Calculated properties

In the lab, Bi2Se3 (R-3m) shows a formation enthalpy of -139 kJ/mol (at 298 K, by electromotive force measurements).
Task: estimate the r2SCAN+rVV10 result for rhombohedral bismuth(III) selenide (space group R-3m).
Answer: formation energy from the elements -0.43 eV/atom